Computed values

formula & space group & case & theory & remark & result & experiment \\
\hline
epsilon-cobalt monosilicide & - & +1% biaxial strain in the (001) plane, other dimensions held & PET-OMat-S (machine-learned potential) & - & E$_{strain}$ 3.320 meV atom⁻¹; average in-plane normal stress (+ tensile, − compressive) 4.761 GPa & - \\
CdMnGeO$_{4}$ & Imma & +2.4% biaxial strain in the (001) plane & PBEsol & - & mean atomic volume 12.2 Å3/atom & - \\
BiCl$_{3}$ (bismuth trichloride) & P$\bar{3}$ & - & PBE+D3(BJ) & - & mean atomic volume 33.6 Å3/atom & BiCl3 (Pna21): volume = 27.58 Å³/atom (diffraction) \\
ZnS (zinc(II) sulfide) & P4$_{2}$/mnm & - & PBEsol & - & G$_{VRH}$ 17.02 GPa; Hill-averaged Young's modulus 47.32 GPa; C$_{11}$ 77.00 GPa; C$_{12}$ 69.99 GPa; C$_{13}$ 55.90 GPa & ZnS (phase not stated): shear modulus = 33 GPa (ceramic, 293 K, polycrystal average computed from measured single-crystal data), Young's modulus = 74.5 GPa (FLIR grade) \\
Mn$_{3}$PO$_{7}$ & R3m & - & PBEsol & - & mean density of states in a window of roughly ±0.4 eV centred on E$_{F}$ 0.328 states/eV per atom; spin polarisation near the Fermi level 93.25 %; maximum spin magnetic moment on a single atom 3.116 μB & - \\
GaCu$_{2}$ & I4/mmm & - & PBE & - & heat of formation -0.06 eV/atom & - \\
W3Mo4 & R3m & - & r2SCAN & - & theoretical band gap 0.00 eV & - \\
Nb6WC2O5 & P3m1 & on the lattice of Nb6WC2N5 & PBEsol & - & nearest-neighbor distance averaged over all atoms 2.174 Å; mean bond length between the O site and its 6 nearest neighbours 2.235 Å & - \\
MgW & Cmmm & -0.75% biaxial strain in the (001) plane & PET-OMAD-S (machine-learned potential) & - & mean atomic volume 16.4 Å3/atom & unstrained MgW (P2/c): volume = 32.58 Å³/atom (diffraction) \\
antiperovskite Sc3InC & Pm-3m & - & RPBE & - & mean atomic volume 19.4 Å3/atom & - \\
Ba$_{3}$Ru$_{2}$O$_{7}$ & I4/mmm & +1% uniaxial strain along [001] & PBEsol & doubtful & mean density of states in a window of roughly ±0.4 eV centred on E$_{F}$ 0.578 states/eV per atom; maximum spin magnetic moment on a single atom 0.692 μB & - \\
Ag$_{2}$In$_{2}$Sn & Cm & - & PBEsol & - & mean density of states in a window of roughly ±0.2 eV centred on E$_{F}$ 0.365 states/eV per atom & - \\
Y$_{2}$AlN$_{3}$ & P$\bar{3}$m1 & at 8 GPa & PBE & - & mean atomic volume 12.1 Å3/atom & - \\
InGa3TeSe3 & P3m1 & - & PET-OMAD-S+D3(BJ) (machine-learned potential) & - & heat of formation -0.40 eV/atom & - \\
PbCd$_{2}$SeTe$_{2}$ & Imm2 & - & LDA & - & mean atomic volume 34.9 Å3/atom & - \\
MgCdZn2O4 & Pm & -1.6% biaxial strain in the (001) plane & PBE & - & theoretical smallest valence-to-conduction band gap at the same k-point 0.729 eV & - \\
Pd$_{3}$P$_{2}$S$_{8}$ (palladium thiophosphate) & P$\bar{3}$m1 & - & PBE+D3(BJ) & - & CBM effective mass 1.08 m_e & - \\
ordered In$_{0.5}$Ga$_{0.5}$As & P3m1 & - & PBE & - & calculated density 5.199 g cm⁻³; nearest-neighbor distance averaged over all atoms 2.543 Å; a 4.211 Å; c lattice constant 6.955 Å; mean bond length between the As site and its 4 nearest neighbours 2.590 Å & - \\
CuRu$_{3}$ & R$\bar{3}$m & - & rSCAN & doubtful & avg. Fermi velocity v$_{F}$ 5.214 10⁵ m/s & - \\
beta′-AuZn & - & -3.6% biaxial strain in the (001) plane, other dimensions held & PBEsol & without LO-TO splitting & highest-frequency Γ mode without LO–TO splitting 184 cm⁻¹ & - \\
BaSr$_{2}$Pb$_{3}$O$_{9}$ & P4/mmm & - & PBEsol & - & heat of formation -1.73 eV/atom & - \\
HfWMo2N4 & P2/m & +0.5% biaxial strain in the (100) plane & PBE & - & theoretical band gap 0.00 eV & - \\
Hg2PBr & - & sheet & RPBE & doubtful & work function 3.92 eV & - \\
CaC2 & I4/mmm & - & r2SCAN & doubtful: it includes the strain energy of another functional's geometry & heat of formation -0.20 eV/atom & formation enthalpy = -59.8 kJ/mol (C11, 298 K) \\